Computed values

With DFT-PBE, we obtain for CoAgCu2 [P6/mmm] a net spin moment of 0.43 μ_B/atom.

Calculations on W2PtNi [Pmmm, no. 47] with DFT-PBE yield an atomic volume of 14.6 Å^3/atom.

With DFT (LDA), we obtain for cesium trichlorogermanate (CsGeCl3) [R3m, no. 160] an atomic volume of 26.9 Å^3/atom.

With DFT-PBEsol, we obtain for ZrWC2 [P-6m2, no. 187] ((0001) plane strained biaxially by +2%) a D(E) averaged from about 0.2 eV below to about 0.2 eV above EF of 0.640 states/eV per atom, a mean carrier speed at the Fermi energy of 2.963 10⁵ m/s, an E_strained − E_unstrained of 16.64 meV atom⁻¹ and a direction-averaged in-plane stress σip (positive for tension) of 11.18 GPa.

Calculations on ScInGa2N4 [Pm] (+1.5% uniaxial strain along [100]) with DFT-PBE yield a lattice parameter a of 5.454 Å, a unit-cell parameter b of 3.361 Å, a unit-cell edge length c of 5.906 Å, a D_calc of 5.449 g/cm3, a nearest-neighbor distance averaged over all atoms of 2.012 Å and a shortest Ga–neighbor distance in the first coordination shell of 1.959 Å.

With DFT-HSE06, we obtain for a sheet of SnP2S6 a VBM depth below vacuum of 7.03 eV.

Calculations on yttrium nickelate (YNiO3) [Pm-3m, no. 221] (P = 3 GPa) with rSCAN yield a D(E) averaged from about 0.2 eV below to about 0.2 eV above EF of 0.212 states/eV per atom.

Calculations on BiAlPAs [Pmm2] with DFT-PBEsol yield a mean carrier speed at the Fermi energy of 5.526 10⁵ m/s.

Calculations on WGeSi2O8 [P3m1, no. 156] with DFT-r2SCAN yield a hole conductivity effective mass (directional harmonic mean) of 2.224 m_0.

Calculations on ferrite (elemental iron) (under biaxial strain of +3% in the (001) plane, other dimensions fixed) with DFT-PBE yield a nearest-neighbor distance averaged over all atoms of 2.505 Å, a shortest Fe–neighbor distance in the first coordination shell of 2.505 Å and a distance from Fe to its farthest first-shell neighbor of 2.505 Å.

With DFT-PBE, we obtain for Ti8Al4CN3 [P-3m1] a lattice parameter a of 3.013 Å, a unit-cell edge length c of 27.30 Å, a D_calc of 4.215 g/cm3, a nearest-neighbor distance averaged over all atoms of 2.277 Å, a shortest N–neighbor distance in the first coordination shell of 2.085 Å and a distance from N to its farthest first-shell neighbor of 2.092 Å.

Calculations on Ni7Si4 [P-6m2, no. 187] (under biaxial strain of +3% in the (0001) plane, other dimensions fixed) with PET-OMat-S (machine-learned potential) yield an E_strained − E_unstrained of 29.69 meV atom⁻¹ and a direction-averaged in-plane stress σip (positive for tension) of 12.83 GPa.

Experimentally, WO3 (P21/c) has a smallest direct gap of 3.5 eV (direct optical gap, photoelectrochemical). With r2SCAN+rVV10, we obtain for tetragonal tungstia [P4/nmm, no. 129] a calculated direct band gap of 0.886 eV.

With DFT-PBEsol, we obtain for Al6P4SbAs [Cm] a ΔEf of -0.45 eV/atom.

With PBE+D3(BJ), we obtain for CdGa2As2 [Cmmm, no. 65] an atomic volume of 20.4 Å^3/atom.

With optB86b-vdW, we obtain for CoNiGeSi [Pmm2, no. 25] (under biaxial strain of -3% in the (100) plane, other dimensions fixed) (remark: doubtful: it relaxed to a cell whose proportions differ from the given one's by over 8%) a D(E) averaged from about 0.2 eV below to about 0.2 eV above EF of 0.528 states/eV per atom, a mean carrier speed at the Fermi energy of 3.238 10⁵ m/s, an E_strained − E_unstrained of 29.10 meV atom⁻¹ and a direction-averaged in-plane stress σip (positive for tension) of -13.77 GPa.

Calculations on Ba2ZnWO6 [Fm-3m] (+2.4% uniaxial strain along [110]) with DFT-PBEsol yield a direction-averaged optical dielectric constant of 4.988 and a direction-averaged n(0) of 2.233.

Calculations on TaNb3O8 [P2/m, no. 10] with DFT (LDA) yield a ΔEf of -3.02 eV/atom.

When Zr2Pd (I4/mmm) is measured, the volume is 19.87 Å³/atom (diffraction). Calculations on MoSi2-type Zr2Pd [I4/mmm, no. 139] with PET-OMat-S (machine-learned potential) yield an atomic volume of 20.1 Å^3/atom.

With DFT-r2SCAN, we obtain for manganese(III) orthophosphate (MnPO4) [Cmcm, no. 63] a D(E) averaged from about 0.4 eV below to about 0.4 eV above EF of 0.075 states/eV per atom, a spin polarization around the Fermi energy of 100 % and a maximum atom-resolved spin moment of 3.754 μ_B.

Calculations on Mn3Fe3Sn2 [P-6m2, no. 187] ((0001) plane strained biaxially by -3%) with DFT-PBE yield a net spin moment of 1.46 μ_B/atom.

With DFT (LDA), we obtain for Sr2TiPbO6 [P4/mmm] (remark: doubtful: it includes the strain energy of another functional's geometry) a ΔEf of -2.76 eV/atom.

Calculations on YPbPS [P4/mmm, no. 123] ((001) plane strained biaxially by -4.5%) with DFT-PBE yield a D(E) averaged from about 0.2 eV below to about 0.2 eV above EF of 0.052 states/eV per atom, an E_strained − E_unstrained of 69.91 meV atom⁻¹ and a direction-averaged in-plane stress σip (positive for tension) of -11.12 GPa.

Calculations on WTaAg2 [Imm2] (at 3 GPa) with DFT-PBEsol yield a distance from Ag to its farthest first-shell neighbor of 3.326 Å and a volume change of -1.743 %.